rSCAN predicts that SnHf2Pb3O9 in Pm has a calculated smallest direct gap of 3.371 eV.

HSEsol gives BaCaTi2O6 in Fm-3m (+3% biaxial strain in the (110) plane, other dimensions held) a calculated smallest direct gap of 3.039 eV.

In experiments on ZrO2 (tetragonal, P42/nmc), the smallest direct gap is 5.87 eV (film, nanostructure, 5 nm layers in Al2O3 nanolaminate, Al2O3 absorption subtracted, optical transmission and reflection). PBEsol predicts that ZrO2 in P42/nmc (+1% uniaxial strain along [110], other dimensions held) has a calculated smallest direct gap of 4.006 eV.

As measured, In0.75Ga0.25P (P63mc) has a band gap of 1.6 eV (nanostructure, 10 K, photoluminescence assigned to band-to-band emission). B3LYP predicts that In3GaP4 in Amm2 has a calculated smallest direct gap of 1.807 eV.

HSE06@PBE predicts that Ge2In2O5 in P-3m1 has a calculated smallest direct gap of 1.307 eV.

In experiments on unstrained Cu2O (cuprite, cubic Pn-3m), the optical gap is 2.0 eV (single crystal, 300 K, Cu K-edge RIXS). PBE0 predicts that cuprite (Cu2O) (+2% strain applied along the [111] axis) has a calculated smallest direct gap of 2.591 eV.

As measured, unstrained GaF3 (rhombohedral, R-3c) has a band gap of 9.6 eV. GLLB-SC predicts that GaF3 in R-3c (on the lattice of AlF3) has a calculated smallest direct gap of 9.205 eV.

GFN1-xTB (tight binding) gives AgCu3Cl4 in P-43m a calculated smallest direct gap of 1.729 eV.